Calculated properties

Measurements on Zr2Al3C4 (P63/mmc) find a = 3.34 Å (film, in-plane X-ray diffraction). Measurements on Zr2Al3C4 (P63mc) find a density of 4.73 g/cm³ (ceramic). At the DFT (r2SCAN) level, Zr2Al3C4 [P63/mmc] shows a crystallographic density D_x of 4.792 g/cc, a mean NN distance of 2.109 Å, a unit cell dimension a of 3.349 Å, a c of 22.23 Å and an average Zr-site bond length (6 nearest neighbors) of 2.408 Å.
At the PBE+D3(BJ) level, NbWS4 [P-6m2] shows a crystallographic density D_x of 6.233 g/cc, a mean NN distance of 2.434 Å, a unit cell dimension a of 3.224 Å, a c of 11.99 Å and an average Nb-site bond length (6 nearest neighbors) of 2.448 Å.
Experiment gives PbPt (P63/mmc) a = 4.258, c = 5.467 Å (anti-NiAs type, 298 K). At the DFT-PBE level, PbPt [P63/mmc] shows a crystallographic density D_x of 14.45 g/cc, a mean NN distance of 2.832 Å, a unit cell dimension a of 4.385 Å, a c of 5.555 Å and an average Pb-site bond length (6 nearest neighbors) of 2.887 Å.
In experiments on Bi2SnTe4 (trigonal, R-3m), the density is 7.49 g/cm³ (calculated from lattice parameters). According to DFT-PBE, Bi2SnTe4 [Cmme] has a crystallographic density D_x of 6.888 g/cc, a mean NN distance of 3.150 Å, a unit cell dimension a of 8.965 Å, a unit cell dimension b of 12.59 Å and a c of 8.947 Å.
Measurements on CrNaS2 (R-3m) find a density of 3.3 g/cm³ (caswellsilverite, calculated from cell, X-ray) and a = 3.527, c = 19.351 Å (powder, synchrotron X-ray diffraction). According to DFT-PBEsol, O3-type CrNaS2 has a crystallographic density D_x of 3.324 g/cc, a mean NN distance of 2.505 Å, a unit cell dimension a of 3.538 Å, a c of 19.23 Å and an average Na-site bond length (6 nearest neighbors) of 2.820 Å.
According to DFT-PBEsol, Pb2STe [R-3m] has a crystallographic density D_x of 8.135 g/cc, a mean NN distance of 3.032 Å, a unit cell dimension a of 4.362 Å, a c of 21.33 Å and an average Pb-site bond length (6 nearest neighbors) of 3.086 Å.
According to DFT-PBE, Ag3BSe3 [R-3c] has a crystallographic density D_x of 5.612 g/cc, a mean NN distance of 2.279 Å, a unit cell dimension a of 10.79 Å, a c of 20.11 Å and a mean distance between the Se site and its first-shell neighbors of 1.972 Å.
At the DFT-PBEsol level, IrCoTa [Imma] shows a crystallographic density D_x of 17.12 g/cc, a mean NN distance of 2.536 Å, a unit cell dimension a of 4.761 Å, a unit cell dimension b of 5.133 Å, a c of 6.859 Å and an average Ta-site bond length (16 nearest neighbors) of 2.915 Å.
At the DFT-PBEsol level, Zn2Pb3MgTe6 [P3m1] shows a crystallographic density D_x of 5.891 g/cc, a mean NN distance of 2.833 Å, a unit cell dimension a of 4.426 Å, a c of 25.63 Å and an average Pb-site bond length (4 nearest neighbors) of 3.106 Å.
In experiments on CdO (Fm-3m), the density is 8.15 g/cm³ (rock-salt) and a = 4.696 Å (diffraction). According to r2SCAN+D3(BJ), rocksalt CdO has a crystallographic density D_x of 8.183 g/cc, a mean NN distance of 2.353 Å, a unit cell dimension a of 4.706 Å and an average Cd-site bond length (2 nearest neighbors) of 2.353 Å.
At the DFT-PBE level, Ru4Ge3Pb [R3] shows a crystallographic density D_x of 10.87 g/cc, a mean NN distance of 2.522 Å, a unit cell dimension a of 6.998 Å, a c of 8.963 Å and an average Pb-site bond length (4 nearest neighbors) of 2.666 Å.
In the lab, AlLaO3 (R-3c) shows a density of 6.51 g/cm³ (pseudocubic perovskite, single crystal, 298 K) and a = 5.386, c = 13.191 Å (diffraction). According to DFT-PBEsol, rhombohedral perovskite AlLaO3 has a crystallographic density D_x of 6.583 g/cc, a mean NN distance of 2.016 Å, a unit cell dimension a of 5.353 Å, a c of 13.05 Å and a smallest separation between any aluminum atom and another atom of 1.899 Å.